First-principles data

| compound | space group | system | lab value | functional | remark | result |
|---|---|---|---|---|---|---|
| zinc-blende InP | F-43m | - | electron mass 0.077 m_e (conductivity) | WC | - | electron effective mass 0.03 m_0 |
| In3Al3PSb5 | P3m1 | - | - | PET-MAD-S 1.6 (machine-learned potential) | - | second-order elastic constant C44 22.23 GPa; Poisson's ratio (Voigt–Reuss–Hill average) 0.290; theoretical Vickers hardness (H_v, empirical model) 3.660 GPa; polycrystalline longitudinal elastic wave velocity v_l 4.123 km s⁻¹; transverse sound velocity v_t of the polycrystalline aggregate 2.241 km s⁻¹; θ_D from the mean sound velocity 238.1 K |
| WSeTe | P-6m2 | - | - | PBE+D3(BJ) | - | m_h* (harmonic average over directions) 0.585 m_0 |
| AlInCo4Ru2 | R-3m | - | - | GGA-PBE | - | calculated band gap 0.00 eV |
| Au2LaSi2 | I4/mmm | -1% (001) biaxial strain | - | GGA-PBEsol | - | density of states N(E) averaged over approximately E_F ± 0.2 eV 0.260 states/eV per atom; energy difference ΔE with respect to the unstrained lattice 2.005 meV atom⁻¹; ⟨σ_∥⟩ (tension positive) -1.706 GPa |
| ReMoS4 | - | 2D form, same cell size and shape as MoReSe4 | - | r²SCAN | - | workfunction 4.62 eV |
| Al5InN6 | R32 | - | - | PET-OMAD-S+D3(BJ) (machine-learned potential) | - | formation energy -1.16 eV per atom |
| delafossite AlCuO2 | R-3m | (0001) biaxial strain, ε_∥ = +1.6%, ε_⊥ = 0 | unstrained AlCuO2 (R-3m): electronic permittivity 5.1 (single crystal, in the basal plane, fit to refractive-index dispersion from interference fringes) | GGA-PBEsol | - | min. optical phonon freq. at Γ (imag. as negative) 154.0 1/cm; ε_∞ (isotropic average) 5.555; directionally averaged long-wavelength refractive index 2.357; birefringence (n_e − n_o) -0.325 |
| SnSiO4 | Cmmm | +1.5% (001) biaxial strain | - | HSE | - | calculated band gap 3.43 eV |
| 4H-Ge | P63/mmc | -1% biaxial strain in the (0001) plane | - | GGA-PBEsol | - | calculated band gap 0.00 eV |
| Si | C2/m | uniaxial strain ε = +2.4% along [100] | - | GGA-PBEsol | - | min. optical phonon freq. at Γ (imag. as negative) 68.45 1/cm |
| 8H-SiC | P63mc | uniaxial strain ε = -1.5% along [11-20] | unstrained SiC (α, wurtzite, P63mc): electron mass 0.6 m_e | r²SCAN | - | electron effective mass 0.38 m_0 |
| MgBaSe2 | R-3m | under 6 GPa | - | MACE-MPA-0 (machine-learned potential) | without LO-TO splitting | highest-frequency Γ mode without LO–TO splitting 256 1/cm |
| Te2V2O9 | Fdd2 | - | - | GGA-PBE | - | maximum first-shell bond length around vanadium 2.091 angstrom |
| Al3PAs2 | P3m1 | - | - | GGA-PBEsol | without LO-TO splitting | highest-frequency Γ mode without LO–TO splitting 426 1/cm |
| MgSrCl4 | Cmc21 | - | - | GGA-PBE | doubtful | m_h* (harmonic average over directions) 2.737 m_0 |